crystal & space group & theory & result & lab value \\
\hline
Mg$_{2}$SnGeN$_{4}$ & Pmn2$_{1}$ & r2SCAN meta-GGA & index of refraction for a-polarized light 2.325; refractive index for light polarized along the b axis 2.173; n (E ∥ c) 2.289 & - \\
cadmium hydroxide chloride & P6$_{3}$mc & r2SCAN meta-GGA & refractive index n$_{⊥}$ for polarisation normal to c 1.864; n (E ∥ c) 1.802 & - \\
BaSrNi$_{2}$O$_{6}$ & P$\bar{6}$m2 & r2SCAN meta-GGA & refractive index n$_{⊥}$ for polarisation normal to c 2.110; n (E ∥ c) 2.820 & - \\
wurtzite-stannite Ag2ZnGeS4 & - & r2SCAN meta-GGA & index of refraction for a-polarized light 2.450; refractive index for light polarized along the b axis 2.529; n (E ∥ c) 2.560 & - \\
CuInSiSe$_{4}$ & I$\bar{4}$ & r2SCAN and r2SCAN+rVV10 & refractive index n$_{⊥}$ for polarisation normal to c 2.756; n (E ∥ c) 2.738 & - \\
Y$_{3}$ScO$_{6}$ & Cmc2$_{1}$ & r2SCAN meta-GGA & index of refraction for a-polarized light 1.994; refractive index for light polarized along the b axis 1.988; n (E ∥ c) 2.044 & - \\
Y$_{2}$Ag$_{2}$Se$_{3}$S & Cm & r2SCAN meta-GGA & refractive index for light polarized at θ = 1° from z and φ = 0° from x 2.683; refractive index for light polarized at θ = 89° from z and φ = 180° from x 2.791; refractive index for light polarized along the b axis 2.818 & - \\
SrAsO$_{3}$ & P1 & r2SCAN meta-GGA & refractive index for light polarized at θ = 89° from z and φ = −144° from x 1.699; refractive index for light polarized at θ = 64° from z and φ = −53° from x 1.739; refractive index for light polarized at θ = 26° from z and φ = 125° from x 1.751 & - \\
CaGeSeO6 & P312 & r2SCAN meta-GGA & refractive index n$_{⊥}$ for polarisation normal to c 1.900; n (E ∥ c) 1.726 & - \\
γ-selenious anhydride & - & r2SCAN and r2SCAN+rVV10 & index of refraction for a-polarized light 2.165; refractive index for light polarized along the b axis 1.975; n (E ∥ c) 1.830 & SeO2 (P42/mbc): refractive index = 1.76 (at 589 nm, in the basal plane), refractive index = 1.76 (at 589 nm) \\
SrLaScO$_{4}$ & Cmc2$_{1}$ & r2SCAN meta-GGA & index of refraction for a-polarized light 2.028; refractive index for light polarized along the b axis 2.066; n (E ∥ c) 2.064 & - \\
NbOBr2 & C2 & r2SCAN meta-GGA & refractive index for light polarized at θ = 75° from z and φ = 0° from x 2.045; refractive index for light polarized along the b axis 2.303; n (E ∥ c) 2.607 & - \\
BGGS & P1 & r2SCAN meta-GGA & refractive index for light polarized at θ = 44° from z and φ = −122° from x 2.269; refractive index for light polarized at θ = 84° from z and φ = 142° from x 2.286; refractive index for light polarized at θ = 46° from z and φ = 46° from x 2.342 & - \\
CaAgSb & P6$_{3}$mc & r2SCAN meta-GGA & refractive index n$_{⊥}$ for polarisation normal to c 3.711; n (E ∥ c) 3.690 & - \\
Ba$_{3}$In$_{4}$O$_{9}$ & R32 & r2SCAN meta-GGA & refractive index n$_{⊥}$ for polarisation normal to c 2.059; n (E ∥ c) 2.107 & - \\
Sr2Bi2O5 & Ima2 & r2SCAN meta-GGA & index of refraction for a-polarized light 2.235; refractive index for light polarized along the b axis 2.201; n (E ∥ c) 2.172 & - \\
CdAl4P4Se & R3m & r2SCAN meta-GGA & refractive index n$_{⊥}$ for polarisation normal to c 2.661; n (E ∥ c) 2.730 & - \\
Ag$_{2}$CuVTe$_{4}$ & P$\bar{4}$2m & r2SCAN meta-GGA & refractive index n$_{⊥}$ for polarisation normal to c 2.946; n (E ∥ c) 3.137 & - \\
MgGeSb$_{2}$ & I$\bar{4}$2d & r2SCAN and r2SCAN+rVV10 & refractive index n$_{⊥}$ for polarisation normal to c 3.552; n (E ∥ c) 3.716 & - \\
Al$_{2}$GeTe$_{4}$ & I$\bar{4}$ & r2SCAN meta-GGA & refractive index n$_{⊥}$ for polarisation normal to c 3.144; n (E ∥ c) 2.838 & - \\
MgZnSe$_{2}$ & Cm & r2SCAN and r2SCAN+rVV10 & refractive index for light polarized at θ = 5° from z and φ = 0° from x 2.262; refractive index for light polarized at θ = 85° from z and φ = 180° from x 2.280; refractive index for light polarized along the b axis 2.295 & - \\
MgGaAlTeSe$_{3}$ & P1 & r2SCAN and r2SCAN+rVV10 & refractive index for light polarized at θ = 85° from z and φ = 52° from x 2.401; refractive index for light polarized at θ = 74° from z and φ = −39° from x 2.415; refractive index for light polarized at θ = 17° from z and φ = 158° from x 2.466 & - \\
Zr$_{3}$WN$_{6}$ & Cmc2$_{1}$ & r2SCAN meta-GGA & index of refraction for a-polarized light 2.938; refractive index for light polarized along the b axis 2.857; n (E ∥ c) 3.054 & - \\
RbZnP$_{3}$O$_{9}$ & R32 & r2SCAN meta-GGA & refractive index n$_{⊥}$ for polarisation normal to c 1.501; n (E ∥ c) 1.514 & - \\
yttrium polyphosphate & Cc & r2SCAN meta-GGA & refractive index for light polarized at θ = 16° from z and φ = 0° from x 1.548; refractive index for light polarized along the b axis 1.556; refractive index for light polarized at θ = 74° from z and φ = 180° from x 1.572 & - \\
stannite-type CZGeS & - & r2SCAN meta-GGA & refractive index n$_{⊥}$ for polarisation normal to c 2.797; n (E ∥ c) 2.950 & Cu2ZnGeS4 (I-4): refractive index = 2.65 (at 886 nm, variable-angle spectroscopic ellipsometry) \\
germanium(IV) selenide & Fdd2 & r2SCAN and r2SCAN+rVV10 & index of refraction for a-polarized light 2.524; refractive index for light polarized along the b axis 2.539; n (E ∥ c) 2.346 & GeSe2 (phase not stated): refractive index = 2.83 (at 589 nm, middle principal value), refractive index = 3.32 (at 589 nm, greatest principal value) \\
indium(II) telluride & R3m & r2SCAN meta-GGA & refractive index n$_{⊥}$ for polarisation normal to c 2.962; n (E ∥ c) 2.853 & - \\
arsenic oxide trifluoride & P1 & r2SCAN meta-GGA & refractive index for light polarized at θ = 81° from z and φ = −89° from x 1.463; refractive index for light polarized at θ = 9° from z and φ = 77° from x 1.494; refractive index for light polarized at θ = 88° from z and φ = −179° from x 1.604 & - \\
tungsten dioxydifluoride & Pmc2$_{1}$ & r2SCAN and r2SCAN+rVV10 & index of refraction for a-polarized light 1.383; refractive index for light polarized along the b axis 1.719; n (E ∥ c) 1.744 & - \\
CdZnTe2 & I-42d & r2SCAN meta-GGA & refractive index n$_{⊥}$ for polarisation normal to c 2.783; n (E ∥ c) 2.761 & - \\
AgAlTeSe & Cc & r2SCAN and r2SCAN+rVV10 & refractive index for light polarized at θ = 20° from z and φ = 180° from x 2.593; refractive index for light polarized along the b axis 2.647; refractive index for light polarized at θ = 70° from z and φ = 0° from x 2.652 & - \\